Simulation summary

Q: What does PBEsol give for hexagonal FeNiSn₂ [P6/mmm] (at 3 GPa)?
A: The volume is 16.6 Å³/atom.

When SnO2 (P42/mnm) is measured, the volume is 11.97 Å³/atom (diffraction).
Q: What does r²SCAN give for tetragonal SnO₂ [P4₂/nmc]?
A: The volume is 11.4 Å³/atom.

Task: estimate the PBE result for GaAlN2 [R-3m].
Answer: volume 9.1 Å³/atom

Task: estimate the r²SCAN result for orthorhombic Ni₂Cu₂In₃Sn [Pmm2].
Answer: volume 16.8 Å³/atom

Task: estimate the PBEsol result for rhombohedral Mg₆P₃As [R3̄m].
Answer: volume 21.9 Å³/atom

Task: estimate the AM05 result for trigonal MnZnSe₂ [P3m1] ((112̄0) plane strained biaxially by -2.4%).
Answer: volume 23.8 Å³/atom

Q: What does PET-OMAD-S (machine-learned potential) give for orthorhombic PbSi₅Ge₆ [Pmm2]?
A: The volume is 22.6 Å³/atom.

Q: What does r²SCAN give for B2 AlIr?
A: The volume is 13.4 Å³/atom.

Q: What does PET-OMat-S (machine-learned potential) give for cubic Ag₂CoSb [Fm3̄m] (remark: not the ground state)?
A: The volume is 18.3 Å³/atom.

Q: What does PBE give for Co3AuSi6 [R-3m]?
A: The volume is 13.7 Å³/atom.

Task: estimate the PET-OMat-S (machine-learned potential) result for orthorhombic Sc₂GaAlN₄ [Imm2].
Answer: volume 10.5 Å³/atom

Task: estimate the PBE result for trigonal Sn₂GeSi [P3m1] (uniaxial strain ∥ [0001]: +2%).
Answer: volume 29.1 Å³/atom

Task: estimate the PBE+D3 result for hexagonal AlBNP [P6̄m2].
Answer: volume 14.8 Å³/atom

In the lab, Te (P3221) shows a volume of 33.94 Å³/atom (diffraction).
Q: What does LDA give for Te-I?
A: The volume is 32.1 Å³/atom.

Experiment gives unstrained Cs2SnCl6 (Fm-3m) a volume of 30.97 Å³/atom (diffraction).
Q: What does LDA give for vacancy-ordered double perovskite Cs₂SnCl₆ [Fm3̄m] (uniaxial strain ∥ [001]: +1.6%)?
A: The volume is 28.1 Å³/atom.

In experiments on unstrained SiO2 (C2/c), the volume is 17.22 Å³/atom (diffraction).
Q: What does MACE-MPA-0 (machine-learned potential) give for monoclinic SiO₂ [C2/c] ((010) plane strained biaxially by +1.6%)?
A: The volume is 16.4 Å³/atom.